Computed values

Q: What does SevenNet-0+D3(BJ) (machine-learned potential) give for C2H8FN4O4P (space group Cc, no. 9)?
A: The V/N is 9.3 Å³ per atom.
When it is measured, the volume is 9.40 Å³/atom (120 K, diffraction).

Task: estimate the HISS result for Ca2NiN2 (space group C2/m) (+1% uniaxial strain along [010]).
Answer: V/N 15.2 Å³ per atom
In experiments on unstrained Ca2NiN2 (I4/mmm), the volume is 15.56 Å³/atom (297 K, diffraction).